First-principles data

DFT-HSE06 gives SrAu2Si2 (I4/mmm) a V/N of 19.8 Å³/atom. When it is measured, the volume is 19.36 Å³/atom (diffraction).

HISS predicts that Al$_4$AsS$_3$ (I4/mmm) has a mean density of states in a window of roughly ±0.2 eV centred on E$_F$ of 0.289 states/eV per atom.

MACE-MPA-0 (machine-learned potential) gives GeB2ZrS3O3 (P1) a lowest zone-center optical phonon frequency (negative if imaginary) of 54.30 cm⁻¹.

MACE-MPA-0 (machine-learned potential) gives Sc2CuGa3 (P3m1) a shear modulus (VRH average) of 58.57 GPa, an E$_{VRH}$ of 141.1 GPa, a C$_{11}$ of 176.5 GPa, a C$_{12}$ of 51.31 GPa, a C$_{13}$ of 44.54 GPa and a C$_{33}$ of 105.1 GPa.

DFT-PBEsol predicts that PoO2 (Fm-3m) (+2% biaxial strain in the (001) plane) has an elastic strain energy of 12.39 meV/atom and an average of the two in-plane principal stresses (tension taken as positive) of 7.170 GPa.

GW (G0W0 from HSE06) predicts that KTaAs$_2$ (I$\bar{4}$2d) ((001) in-plane biaxial strain of +0.8%) has a computed minimum direct band gap of 1.282 eV.

r2SCANh gives half-Heusler ScPdSb (F-43m) a computed VBM–CBM gap of 0.65 eV. In the lab, it shows a band gap of 0.23 eV.

HISS+SOC predicts that BaAu$_2$Si$_2$ (I4/mmm) has a computed VBM–CBM gap of 0.00 eV.

DFT-PBEsol gives MgGa$_2$GeN$_4$ (I$\bar{4}$2m) a Debye temperature Θ$_D$ from the average sound velocity of 616.2 K.

DFT-HSE06 gives Ag$_2$ZnSiS$_4$ (Pc) (remark: without LO-TO splitting) a highest optical phonon frequency at Γ of 526 cm⁻¹.

SevenNet-l3i5 (machine-learned potential) gives Ti2RuPtGa2 (P-6m2) a C$_{11}$ of 190.4 GPa, a C$_{12}$ of 207.8 GPa, a C$_{13}$ of 109.8 GPa, a C$_{33}$ of 215.6 GPa and a C$_{44}$ of -4.35 GPa.

MS-PBEl gives Hf6Mo3TlIn2 (Cmmm) a mean density of states in a window of roughly ±0.4 eV centred on E$_F$ of 0.552 states/eV per atom and an energy of mixing ΔE$_{mix}$ (reference states: Hf$_2$MoIn and Hf$_2$MoTl, both in space group P4/mmm) of 0.664 meV/atom.

BEEF-vdW predicts that LaLuPt$_2$ (Amm2) has an enthalpy of formation of -1.19 eV atom⁻¹.

DFT (LDA) gives Tl$_2$GeS (I$\bar{4}$2d) an enthalpy of formation of 0.03 eV atom⁻¹.

HSE03 gives BaAl$_4$Ge$_2$Si (P4/mmm) a mean density of states in a window of roughly ±0.2 eV centred on E$_F$ of 0.367 states/eV per atom.

SevenNet-0 (machine-learned potential) gives Zr$_4$Ti$_2$O$_3$ (C2/m) a V/N of 14.3 Å³/atom.

DFT-PBEsol gives In$_3$GaAsP$_3$ (R3m) (remark: without LO-TO splitting) a highest optical phonon frequency at Γ of 349 cm⁻¹.

SevenNet-l3i5 (machine-learned potential) predicts that ScSb$_3$S$_6$ (R$\bar{3}$) has a shear modulus (VRH average) of 12.01 GPa, an E$_{VRH}$ of 31.18 GPa, a C$_{11}$ of 35.85 GPa, a C$_{12}$ of 16.34 GPa, a C$_{13}$ of 20.34 GPa and a C$_{33}$ of 50.72 GPa.

BLYP gives AgInSn$_2$ (P4/mmm) a mean density of states in a window of roughly ±0.2 eV centred on E$_F$ of 0.415 states/eV per atom and an average band velocity magnitude at E$_F$ of 9.200 10⁵ m/s.

DFT-HSE06 gives BaGa$_2$H$_2$ (P$\bar{3}$m1) a V/N of 17.5 Å³/atom. In the lab, it shows a volume of 17.40 Å³/atom (diffraction).

DFT-r2SCAN gives CaAg$_2$Ge$_2$ (I4/mmm) (keeping the CaNi$_2$Ge$_2$ lattice) a room-temperature resistivity of 6.6 μΩ·cm.

vdW-DF3-opt2 predicts that CaCuGeSi2 (I4mm) has a V/N of 17.6 Å³/atom.

r2SCAN+rVV10 gives Pb$_2$Sb$_2$STe$_4$ (R3m) a volumetric mass density of 6.843 g/cm3, a nearest-neighbor distance averaged over all atoms of 2.972 Å, a lattice parameter a of 4.300 Å, a lattice parameter c of 54.57 Å and a Sb-site bond length averaged over the 6 nearest neighbours of 3.091 Å.

DFT-PBEsol predicts that Ga$_5$AlN$_4$As$_2$ (P3m1) (keeping the Ga$_5$AlN$_4$P$_2$ lattice) has a lowest zone-center optical phonon frequency (negative if imaginary) of 31.16 cm⁻¹.

TASK gives InGa$_3$Al$_2$P$_6$ (Cm) a computed minimum direct band gap of 2.458 eV.

r2SCANh gives Cd$_3$Mg$_2$Se$_5$ (R3m) ([1$\bar{1}$00]–[11$\bar{2}$0] shear strain: +3.6%) a computed VBM–CBM gap of 1.97 eV.

PET-MAD-S 1.6+D3(BJ) (machine-learned potential) predicts that Li$_2$MgCdAs$_2$ (P$\bar{4}$m2) has a shear modulus (VRH average) of 39.04 GPa, an E$_{VRH}$ of 94.34 GPa, a C$_{11}$ of 107.9 GPa, a C$_{12}$ of 23.43 GPa, a C$_{13}$ of 30.30 GPa and a C$_{33}$ of 101.3 GPa.

DFT-HSE06 gives PbSn (R$\bar{3}$m) (under uniaxial strain of -3% in the [1$\bar{1}$00] direction) a mean density of states in a window of roughly ±0.2 eV centred on E$_F$ of 0.137 states/eV per atom, an elastic strain energy of 4.426 meV/atom and a longitudinal stress in uniaxial tension (+) or compression (−) of -1.295 GPa.

MACE-MPA-0 (machine-learned potential) predicts that ScCo$_2$ZnGe$_2$ (P$\bar{3}$m1) has a V/N of 14.7 Å³/atom.

DFT-r2SCAN predicts that AcOH (R-3m) has a static k value of 13.7.

MS0 predicts that BaPtSe$_6$ (P$\bar{1}$) has a V/N of 34.6 Å³/atom.

CHGNet 0.3.0+D3(BJ) (machine-learned potential) gives HfVI$_6$ (C2/m) (+1.5% biaxial strain in (0001), no Poisson relaxation) a max. Γ phonon freq. (computed cell) of 138.3 cm⁻¹, an elastic strain energy of 1.258 meV/atom and an average of the two in-plane principal stresses (tension taken as positive) of 0.403 GPa.